ordered Hf0.5Zr0.5O2 (Pc, no. 7) | PBEsol | harmonic mean of the directional hole effective masses 2.401 mₑ
RuPtIr2Co2 (Pm, no. 6), 2/2 SL | SevenNet-l3i5 (machine-learned potential) | average volume per atom 13.6 Å^3/atom
HfTiGe2 (Amm2) | r2SCAN+rVV10 (remark: doubtful) | average volume per atom 17.2 Å^3/atom
Sn2Ge2SSeTe2 (Pm, no. 6), 2/2 SL | LDA | average electron effective mass 0.35 mₑ
FeNiB2 (Amm2, no. 38) | SevenNet-l3i5 (machine-learned potential) | ΔEf -0.29 eV atom⁻¹
Cd4S2TeSe (I-42m) | PBEsol | harmonic mean of the directional hole effective masses 0.175 mₑ
Co2NiPtGe2Si2 (Pmm2, no. 25), 1/1 SL | PBE | net magnetization 0.06 μB per atom
body-centered cubic tantalum | PBE | computed energy band gap 0.00 eV [measured: band gap = 0 eV (a metal, no gap)]
HfIn (Pnma, no. 62) | LAK | density of states within about 0.4 eV of the Fermi energy 0.544 states/eV per atom
NbC (P-6m2) | PBE | average volume per atom 11.6 Å^3/atom [measured: NbC (Fm-3m): volume = 11.16 Å³/atom (diffraction)]
KLaTiRuO6 (P4/mmm), 2 + 2 superlattice | PBEsol | mass density 5.921 g cm⁻³ | mean NN distance 2.094 Å | lattice parameter along the a axis 3.898 Å | cell parameter along the c axis 15.62 Å | average distance between Ru and its 6 nearest neighbours 1.964 Å | average distance between Ti and its 6 nearest neighbours 1.952 Å
tungsten disulfide, 2D sheet, two monolayers stacked with a 180° twist, sulfur above tungsten | PBE+D3(BJ) | valence band maximum below the vacuum level 5.27 eV
PtSSe, 2D sheet, bilayer, parallel stacking, Se over S | HSE06 (remark: doubtful) | conduction band minimum below the vacuum level 5.26 eV
CsKNa2Au4 (Pmmm), 3 + 3 superlattice | PBEsol | density of states within about 0.4 eV of the Fermi energy 0.150 states/eV per atom
BiSbTe3, 2D sheet | PBE+D3(BJ) | ΔEf -0.08 eV atom⁻¹
tin dioxide, 2D sheet, two monolayers stacked with a 180° twist, oxygen above tin | HSEsol | computed lowest direct band-gap energy E_dir 4.019 eV
InGaSeTe, sheet, two layers, parallel, Se over a hollow | HSE06@PBE (remark: doubtful) | conduction band minimum below the vacuum level 3.48 eV
ordered Al0.5Ga0.5Sb (P3m1, no. 156), 3/3 SL | MACE-MPA-0 (machine-learned potential) | average volume per atom 29.8 Å^3/atom
silicon | LDA | average volume per atom 19.9 Å^3/atom [measured: volume = 20.02 Å³/atom (300 K, diffraction)]
Nb2W4IrPt (Pm) | PW91 | density of states within about 0.4 eV of the Fermi energy 1.016 states/eV per atom
TiCrCoNiSb2 (R3m, no. 160), 1/1 SL | PBE | average volume per atom 17.5 Å^3/atom
TiSnSe4 (I-4, no. 82), 1/1 SL | PBEsol | average volume per atom 28.1 Å^3/atom
AlIn2GaN4 (Pm), 2 + 2 superlattice | PET-OMat-S (machine-learned potential) | average volume per atom 13.5 Å^3/atom
ZnCdHg2S4 (P3m1), 1 + 1 superlattice | PBEsol | mass density 6.196 g cm⁻³ | mean NN distance 2.454 Å | lattice parameter along the a axis 4.046 Å | cell parameter along the c axis 13.37 Å | average distance between Cd and its 4 nearest neighbours 2.503 Å | average distance between Zn and its 4 nearest neighbours 2.396 Å
cristobalite-like germanium diselenide (I-42d, no. 122) | PBEsol | average electron effective mass 0.54 mₑ
tin disulfide, 2D sheet, bilayer, parallel stacking, S over Sn | HSE06+D3(BJ) | conduction band minimum below the vacuum level 5.13 eV
La2Pt4AlGeSi2 (P4mm, no. 99), 1/1 SL | PBE | ΔEf -1.07 eV atom⁻¹
SnGeSTe (P4mm, no. 99) | r²SCAN (remark: doubtful: the gap is so narrow that the bands may be inverted) | average electron effective mass 0.21 mₑ
MgCdSi2As2P2 (P-4), 2 + 2 superlattice | r²SCAN | harmonic mean of the directional hole effective masses 0.302 mₑ
Sr2SeSO6 (Pm, no. 6), 1/1 SL | revPBE+D3(BJ) | harmonic mean of the directional hole effective masses 2.873 mₑ
ordered Hf0.5Zr0.5V2 (F-43m, no. 216), 1/1 SL | r²SCAN | ΔEf 0.07 eV atom⁻¹
Pb4C2SiGe (Pm, no. 6), 2/2 SL | PBEsol | average volume per atom 24.2 Å^3/atom